crystal, symmetry, observed, functional, V/N [Å^3/atom]
monoclinic N₄O₄SbTa₃, Cm, -, SevenNet-l3i5+D3(BJ) (machine-learned potential), 13.7
orthorhombic cesium lead bromide, Pnma, volume 39.83 Å³/atom (diffraction), PBEsol, 36.6
hexagonal InS (indium monosulfide), P6₃/mmc, InS (Pnnm): volume 23.29 Å³/atom (diffraction), PBE+D3(BJ), 26.1
cubic Cs₃F₄K, Pm3̄m, -, r2SCAN, 25.6